Calculated properties

Sc<sub>2</sub>SnGe (C2/m) by r2SCAN meta-GGA -> V/N 20.8 Å³/atom
Ti4MnC3 (P63/mmc) by r2SCAN meta-GGA -> V/N 12.0 Å³/atom
Sr<sub>3</sub>FeSbO<sub>7</sub> (I4mm) by r²SCAN+U -> V/N 13.7 Å³/atom
InGaO<sub>2</sub> (P2<sub>1</sub>/m) by r2SCAN meta-GGA -> V/N 14.2 Å³/atom
Pt<sub>3</sub>Ge<sub>5</sub> (Pnma) by r2SCAN meta-GGA -> V/N 17.9 Å³/atom
CsTlFe<sub>2</sub>O<sub>4</sub> (P1) by r²SCAN+rVV10 -> V/N 19.0 Å³/atom
TiO<sub>2</sub> (titanium dioxide) (Pnma) by r2SCAN meta-GGA -> V/N 16.4 Å³/atom; vs expt.: TiO2 (P42/mnm): volume 10.41 Å³/atom (diffraction)
CoWO3(SeO4) (Pbcm) by r²SCAN+U+rVV10 -> V/N 12.8 Å³/atom
InTiIrO<sub>5</sub> (P-1) by r²SCAN+U -> V/N 11.9 Å³/atom
CsNaAu<sub>2</sub> (R-3m) by r²SCAN+rVV10 -> V/N 31.9 Å³/atom
LuMnO<sub>3</sub> (lutetium manganite) (P6<sub>3</sub>cm) by r²SCAN+U -> V/N 12.0 Å³/atom; vs expt.: volume 11.98 Å³/atom (diffraction)
Zn<sub>3</sub>FeO<sub>4</sub> (P4/mmm) by r²SCAN+U -> V/N 9.9 Å³/atom